Computed values

| Compound | Space group | Case | Functional | Remark | Result | experiment |
|---|---|---|---|---|---|---|
| monoclinic HgMg2SeSTe | Cm, #8 | - | HSE | - | mean atomic volume 28.0 Å³ per atom | - |
| Fe3Al2Si3 | P-1 | - | mBJ | - | calculated max. energy gap near E_F 0.313 eV; calculated gap between the highest occupied and lowest unoccupied levels 0.313 eV | band gap = 0.18 eV (polycrystal, Arrhenius plot of resistivity) |
| tetragonal CaLa | P4/nmm, #129 | (110) surface, 7.9 Å thick film | WC | - | near-Fermi-level density of states (DOS, window half-width ≈ 0.2 eV) 1.488 states/eV per atom | - |
| Cs2TcBr6 | - | (110) film, about 11 Å thick (on the ordered crystal's own axes), with Cl for the outermost Br | r²SCAN | - | vacuum work function 5.46 eV | - |
| monoclinic Ga3P2As | C2/m, #12 | neutral V_Ga (next to 1 Ga and 3 P), vs. pure elements, 36 atoms/cell | MS0 | doubtful: it includes the strain energy of another functional's geometry | defect formation energy 3.18 eV | - |
| monoclinic ordered Mg0.625Zn0.375 | C2/m, #12 | Sn_Zn (next to 8 Mg and 4 Zn), 1 out of 12 | HSE | doubtful | substitutional energy 0.12 eV | - |
| Sc5Bi4Se | - | (001) film, ca. 15 Å thick, in the ordered crystal's own setting, outermost Bi sites occupied by Sb | r²SCAN | - | near-Fermi-level density of states (DOS, window half-width ≈ 0.2 eV) 0.247 states/eV per atom | - |
| orthorhombic Ba2SrGe6 | Immm, #71 | (100) surface, 4.7 Å thick film | GGA-PBEsol | - | valence band maximum below the vacuum level 3.07 eV | - |
| tetragonal RbF2 | I4/mmm, #139 | - | HSE | - | near-Fermi-level density of states (DOS, window half-width ≈ 0.4 eV) 0.808 states/eV per atom | - |
| IrAlO4 | I41md | - | r²SCAN | - | mean atomic volume 9.7 Å³ per atom | - |
| tetragonal V3Rh2Pt | P4/mmm, #123 | - | HSEsol | - | near-Fermi-level density of states (DOS, window half-width ≈ 0.2 eV) 0.726 states/eV per atom | - |
| tetragonal SrHfPd2 | P4/mmm, #123 | - | GGA-PBEsol | without LO-TO splitting | ω_max(Γ) 163 cm^-1 | - |
| cubic MgZrCo2 | Fm-3m, #225 | (110) surface, 6.5 Å thick film | LDA | - | near-Fermi-level density of states (DOS, window half-width ≈ 0.2 eV) 0.841 states/eV per atom | - |
| monoclinic GeSbSe | C2/m, #12 | sheet, 1 monolayer | rev-vdW-DF2 | - | cleavage energy 0.41 J m-2 | - |
| monoclinic Ta2PtPd4 | C2/m, #12 | - | HSEsol+SOC | - | near-Fermi-level density of states (DOS, window half-width ≈ 0.2 eV) 0.347 states/eV per atom | - |
| tetragonal Cs5AuBr4 | I4/mmm, #139 | - | HSE | - | calculated direct band gap 3.306 eV; reciprocal of the direction-averaged inverse hole effective mass 0.949 m0 | - |